First-principles data

| formula | symmetry | system | measured | functional | volume [Å³/atom] |
|---|---|---|---|---|---|
| tetragonal TiWMn intermetallic | I4mm, tetragonal | biaxially strained by +2% in the (110) plane | - | mBEEF | 14.1 |
| rhombohedral thallium(I) hexafluoroantimonate | R-3m, rhombohedral | C2/m before relaxation | - | PET-MAD-S 1.6 (machine-learned potential) | 16.9 |
| rhombohedral NbCr4Mo2 intermetallic | R-3m, rhombohedral | - | - | r²SCAN | 13.6 |
| hexagonal tantalum niobium vanadium nitride Ta2Nb2VN5 | P-6m2, hexagonal | biaxially strained by -3% in the (0001) plane | - | PET-OMAD-S (machine-learned potential) | 9.8 |
| cubic magnesium ruthenium hydride Mg2RuH6 | Fm-3m, cubic | under 12 GPa pressure | - | PET-OMat-S (machine-learned potential) | 7.1 |
| hexagonal CaCdPH | P63mc, hexagonal | - | - | r²SCAN | 19.1 |
| monoclinic Ag7Zn3 intermetallic | C2/m, monoclinic | - | - | PET-OMat-S (machine-learned potential) | 16.9 |
| trigonal magnesium cadmium mercury selenide MgCdHg2Se4 | P3m1, trigonal | P3m1 configuration, 20% heteroatomic pairs | - | PET-OMat-S (machine-learned potential) | 29.6 |
| rhombohedral chromium nickel fluoride CrNiF6 | R-3, rhombohedral | - | - | r²SCAN | 11.4 |
| rhombohedral LiNCO | R-3, rhombohedral | - | - | PBEsol | 13.0 |
| orthorhombic TiPd martensite | - | -1.2% [100] uniaxial strain | unstrained TiPd (Pm-3m): volume = 16.08 Å³/atom (diffraction) | SevenNet-l3i5 (machine-learned potential) | 15.8 |
| rhombohedral lead zinc telluride Pb3Zn2Te5 | R-3m, rhombohedral | - | - | r²SCAN | 30.0 |
| CdZn2S3 | P3m1 | - | - | Stillinger-Weber (force field) | 21.4 |
| rhombohedral cadmium zinc telluride CdZnTe2 | R3m, rhombohedral | biaxially strained by -1% in the (0001) plane | - | optB88-vdW | 32.6 |
| NiAs-type aluminium arsenide | P63/mmc, hexagonal | biaxially strained by +1% in the (0001) plane | unstrained AlAs (F-43m): volume = 22.67 Å³/atom (diffraction) | HSE06 | 18.2 |
| tetragonal strontium zirconium trioxide | I4/mcm, tetragonal | under 12 GPa pressure | SrZrO3 (Pnma) at ambient pressure: volume = 13.79 Å³/atom (diffraction) | r²SCAN | 13.1 |